triclinic C₆H₈Cl₆Cu₂N₄ (P-1) | SOGGA11 (remark: not the ground state) | computed bandgap: 0.27 eV
tetragonal Mg₂AuInS₄ (I-42m), ε_biax = +2% in the (001) plane | DFT (r2SCAN) | atomic volume: 23.5 Å3/atom
trigonal Ir₂Cu₃Al₃ (P3m1), ε_biax = +1.5% in the (0001) plane | DFT-PBEsol (remark: doubtful) | mean biaxial stress (tension positive): 5.269 GPa
tetragonal Ni₃Pt₄Cu (P4/mmm) | DFT (r2SCAN) (remark: doubtful) | atomic volume: 13.2 Å3/atom
rhombohedral YSc₂Ga₂N₅ (R3m) | DFT (r2SCAN) | atomic volume: 11.3 Å3/atom
Rh7Sn3 (C2/m), +1.5% uniaxial strain along [010] | DFT (r2SCAN) | longest Sn–neighbour distance in the first coordination sphere: 3.226 Å | mean strain normal to the load axis: -0.540 %
monoclinic C₁₀H₈N₂S₂ (P2₁/c), at 1 GPa | r2SCAN+D3(BJ) | electron effective mass: 1.38 m0
NbGeSi2O8 (Pm) | MACE-MPA-0 (machine-learned potential) | atomic volume: 9.6 Å3/atom
monoclinic Sr₂CdGeN (P2₁/m) | PET-OMat-S (machine-learned potential) | lowest optical phonon frequency at Γ (imaginary shown as negative): 34.84 cm^-1
copper molybdate-III | PBEsol+DMFT (remark: not the ground state) | largest lasting magnetic moment of any d shell in the paramagnetic regime: 0.877 μ_B | largest instantaneous d-shell moment m_inst: 0.965 μ_B
AlAsO4 (C2221) | SevenNet-l3i5+D3(BJ) (machine-learned potential) | lowest optical phonon frequency at Γ (imaginary shown as negative): 67.23 cm^-1
UPdSn (P6/mmm) | PET-OMat-S (machine-learned potential) (remark: without LO-TO splitting) | top zone-centre optical mode: 160 cm^-1
tetragonal ZrGeO₄ (zirconium germanate) (I4₁/amd) | PET-OMat-S+D3(BJ) (machine-learned potential) | atomic volume: 11.9 Å3/atom; vs measured: ZrGeO4 (I41/a): volume = 10.41 Å³/atom (diffraction)
tetragonal Ru₃Ni₂Cu (P4mm), ε_biax = -2.25% in the (001) plane | DFT-PBEsol | computed bandgap: 0.00 eV
tetragonal TaCo (P4/nmm) | r2SCAN+SOC | computed bandgap: 0.00 eV
tetragonal Al₇PSb₆ (I-4m2) | DFT (r2SCAN) | bulk elastic modulus: 59 GPa
monoclinic Sr₂CaBr₆ (C2/m), under uniaxial strain of +0.75% in the [001] direction | r2SCAN0 | computed lowest direct band-gap energy E_dir: 6.512 eV
tetragonal MnAu₄CuGa₂ (P4/mmm) | DFT-PBEsol (remark: not the ground state) | net magnetization: 0.48 μB per atom
Co5Pt2Ni (R3m) | DFT (r2SCAN) | atomic volume: 12.2 Å3/atom
orthorhombic magnesium silicon nitride, under uniaxial strain of +1.6% in the [001] direction | HSE06+BSE | RI at 589 nm (incl. excitons): 2.157
Mg3GaSn4 (Pmmm), +0.5% biaxial strain in the (001) plane | DFT (r2SCAN) | computed bandgap: 0.00 eV
hexagonal Ni₇Sn (P-6m2) | SCAN+rVV10 | density of states N(E) averaged over approximately E_F ± 0.2 eV: 0.908 states/eV per atom | spin polarization around the Fermi energy: -58.84 % | maximum site-projected spin moment: 0.861 μ_B
MnFe3PtNi3 (Imm2) | DFT (r2SCAN) | density of states N(E) averaged over approximately E_F ± 0.2 eV: 0.672 states/eV per atom | spin polarization around the Fermi energy: -65.78 % | maximum site-projected spin moment: 3.504 μ_B
monoclinic Sc₄AlSeS₂ (P2/m) | DFT (r2SCAN) | density of states N(E) averaged over approximately E_F ± 0.2 eV: 0.412 states/eV per atom | arithmetic mean of the Voigt and Reuss shear moduli: 50.71 GPa | E_Hill: 126.6 GPa | Hill-averaged Poisson ratio: 0.249 | aggregate compressional wave velocity V_P: 6.375 km/s | aggregate shear-wave velocity V_S: 3.687 km/s